First-principles data

crystal & space group & case & theory & result & lab value \\
\hline
D019 Ir$_{3}$W & - & - & r2SCAN & unit-cell parameter a 5.510 angstrom; unit-cell edge length c 4.395 angstrom; ρ$_{calc}$ 21.86 g/cm³; nearest-neighbor distance averaged over all atoms 2.712 angstrom; mean separation ⟨d⟩ between iridium and its 12 closest neighbors 2.733 angstrom & a = 5.496, c = 4.39 Å (diffraction) \\
AuPd$_{2}$Mg & C2/m & - & r2SCAN & unit-cell parameter a 5.778 angstrom; b lattice parameter 5.773 angstrom; unit-cell edge length c 3.797 angstrom; ρ$_{calc}$ 11.38 g/cm³; nearest-neighbor distance averaged over all atoms 2.787 angstrom; mean separation ⟨d⟩ between gold and its 12 closest neighbors 2.821 angstrom & - \\
AlBN2 & Pm & at 2.5 GPa & r²SCAN+rVV10 & unit-cell parameter a 3.097 angstrom; b lattice parameter 2.772 angstrom; unit-cell edge length c 4.339 angstrom; ρ$_{calc}$ 2.977 g/cm³; nearest-neighbor distance averaged over all atoms 1.528 angstrom; shortest Al nearest-neighbour distance 1.765 angstrom & - \\
Pd$_{5}$Ti$_{3}$ & P4/mmm & (001)-plane biaxial strain: +1.5% & r2SCAN & unit-cell parameter a 3.325 angstrom; unit-cell edge length c 11.29 angstrom; ρ$_{calc}$ 8.989 g/cm³; nearest-neighbor distance averaged over all atoms 2.679 angstrom; shortest Pd nearest-neighbour distance 2.634 angstrom; longest Pd–neighbour distance in the first coordination sphere 3.325 angstrom & unstrained Pd5Ti3 (tetragonal tP8, P4/mmm): a = 3.263, c = 11.436 Å \\